Calculated properties

We ran DFT-PBE on AsGa in I-4m2, No. 119 (-2% biaxial strain in the (001) plane) and found that its unit cell dimension a is 3.997 Å and its c-axis lattice parameter is 5.868 Å. We ran PET-OMat-S+D3(BJ) (machine-learned potential) on Si3Ge3N8 in Pm and found that its mixing energy relative to Si3N4 and Ge3N4 in the P63/m structure is 14.46 meV/atom. When a (11-20)-oriented surface of BiGaMg4 in R-3m, No. 166 (4.7 Å thick layer) is calculated with DFT-PBEsol, the surface energy σ is 0.59 J/m^2. We ran DFT-r2SCAN on GeN2OSi in Cm, No. 8 (remark: doubtful: it includes the strain energy of another functional's geometry) and found that its formation enthalpy is -1.25 eV per atom. When the (11-20) surface of Al2NP in P3m1 (8.6 Å film) is calculated with DFT-PBEsol, the surface energy σ is 0.41 J/m^2. When A-type O3Y2 in P-3m1, No. 164 is calculated with DFT-r2SCAN, the calculated minimum direct band gap is 5.307 eV. As measured, O3Y2 (Ia-3) has a band gap of 5.7 eV. When a (100)-oriented film of BaClH (thickness t ≈ 9 Å) is calculated with PBE+D3(BJ), the ionisation energy is 4.87 eV. We ran HSE06@PBE on a 2D form of 3R-GaSe (2L) and found that its calculated minimum direct band gap is 2.378 eV. Experimentally, GaSe (R3m) has a band gap of 3.0 eV (film, doped, 2 layers, 77 K, Scanning tunnelling spectroscopy). When In substituting for Ge in Ti3C2Ge in P63/mmc (1 in 8) is calculated with DFT-PBEsol, the substitution energy is 0.84 eV. When Pb8SSe3Te4 in I4/mmm, No. 139 is calculated with PET-MAD-S 1.6 (machine-learned potential), the ΘD (elastic) is 162.5 K. When c-BN is calculated with LAK (remark: doubtful: it includes the strain energy of another functional's geometry), the formation enthalpy is -1.28 eV per atom. When BN (F-43m) is measured, the formation enthalpy is -266.9 kJ/mol (powder, 298.15 K, fluorine bomb calorimetry). When a sheet of BAs in P-6m2 (1 layer) is calculated with vdW-DF2, the ionisation energy is 5.07 eV. When a (11-20) film of InGaN2 (about 8 Å thick (on the ordered crystal's own axes)) is calculated with DFT-r2SCAN, the ionisation energy is 5.50 eV. When Ni_Co (next to 6 Co, 1 Ge and 6 Si) in Co4GeSi3 in R3, No. 146 (1-in-16 replacement) is calculated with SevenNet-l3i5 (machine-learned potential), the substitution energy is 0.27 eV. We ran DFT-r2SCAN on a 2D form of 2H-Te2W (1 monolayer) and found that its CBM depth below vacuum is 3.57 eV. When AlGa3N2P2 in Cmm2, No. 35 is calculated with DFT-PBEsol, the unit cell dimension a is 7.013 Å, the cell parameter along the b axis is 7.036 Å and the c-axis lattice parameter is 4.936 Å. We ran DFT-HSE06 on CdHgS2 in R3m, No. 160 and found that its calculated minimum direct band gap is 1.063 eV. We ran DFT-PBEsol on AlGaInN5Sc2 in Imm2, No. 44 and found that its harmonic mean of the directional hole effective masses is 0.473 m_0 and its maximum zone-centre phonon frequency ω_max of the modelled cell is 663.1 cm-1. When Ta5Al2C3 in R-3m is calculated with DFT-PBE, the formation enthalpy is -0.60 eV per atom. We ran r2SCAN+SOC on V_S^0 (site 2 of 3) in Hg5S3Te2 in Cm, No. 8 (30-site supercell, all Δμ = 0 relative to the elemental phases) (remark: doubtful: it includes the strain energy of another functional's geometry) and found that its defect formation enthalpy ΔHf is 1.19 eV. When a (001)-oriented film of AlAs (~8 Å thick, outermost Al replaced by In) is calculated with DFT (LDA), the mean density of states in a window of roughly ±0.2 eV centred on EF is 0.427 states/eV per atom. We ran DFT (LDA) on V_In^0 in GaInTe2 in R-3m, No. 166 (calculated in a cell of 28 atoms) and found that its average nearest-neighbor outward relaxation at the defect site is -0.074 Å and its max. displacement of host atoms is 0.188 Å. When As2In8P3Sb3 in Pm, No. 6 is calculated with DFT-PBEsol, the formation enthalpy is -0.11 eV per atom. When GeSi in Cmc21, No. 36 is calculated with DFT-PBE, the maximum zone-centre phonon frequency ω_max of the modelled cell is 399.1 cm-1. We ran DFT-PBEsol on a (11-20)-oriented surface of AlBaGa3Sr in P3m1, No. 156 (6.6 Å thick layer) and found that its surface energy σ is 0.92 J/m^2. We ran PET-OMAD-S (machine-learned potential) on V_Te^0 (site 3 of 6) in Mo4SSeTe6 in Pm, No. 6 (24-site supercell, all Δμ = 0 relative to the elemental phases) (remark: doubtful: it includes the strain energy of another functional's geometry) and found that its defect formation enthalpy ΔHf is 2.51 eV. When V_Cr^0 in Cr in Im-3m, No. 229 (32-site supercell, all Δμ = 0 relative to the elemental phases) is calculated with PET-OMat-S (machine-learned potential), the defect formation enthalpy ΔHf is 2.91 eV. Experimentally, Cr (bcc, Im-3m) has a vacancy formation energy of 2.1 eV. When a neutral Rh vacancy in Zr2Rh in I4/mcm (24-atom cell) is calculated with DFT-r2SCAN, the average nearest-neighbor outward relaxation at the defect site is -0.015 Å and the max. displacement of host atoms is 0.032 Å. We ran MACE-MPA-0 (machine-learned potential) on AgPbSn in Fmmm, No. 69 (remark: without LO-TO splitting) and found that its highest Γ-point phonon frequency is 126 cm-1. When B1 PbSe is calculated with DFT-PBEsol, the unit cell dimension a is 6.093 Å, the density ρ is 8.402 g/cm^3, the average nearest-neighbour interatomic distance is 3.047 Å and the minimum interatomic distance is 3.047 Å. When it is measured, a = 6.12 Å (cF8) and the density is 8.15 g/cm³ (300 K). We ran DFT-r2SCAN on Si_C in CHfN2Zr2 in P-3m1, No. 164 (1-in-4 replacement) and found that its unit cell dimension a is 3.305 Å, its c-axis lattice parameter is 8.094 Å, its average bond length at the dopant site (6 nearest neighbors) is 2.455 Å and its change in cell volume per atom is 4.159 %. When a (11-20)-oriented surface of CoGeNiSi3 in R3m, No. 160 (5.7 Å thick layer) is calculated with DFT-r2SCAN, the vacuum work function is 4.96 eV.